Simulation summary

crystal; space group; functional; remark; result; lab value
C₄Mo₃Si; P4̄3m; PET-OMat-S (machine-learned potential); -; lowest optical phonon frequency at Γ (imaginary shown as negative) 141.6 1/cm; -
O₆Pb₂TiZr; Pmm2; LAK; doubtful: it includes the strain energy of another functional's geometry; formation energy per atom -2.76 eV per atom; -
Nb; Im-3m; LAK; -; bulk modulus B_0 162 GPa; bulk modulus = 170.2 GPa (bcc)
t-HfO₂; -; WC+SOC; -; calculated lowest direct band-gap energy E_dir 4.619 eV; HfO2 (monoclinic, P21/c): smallest direct gap = 5.61 eV (powder, 300 K, diffuse reflectance)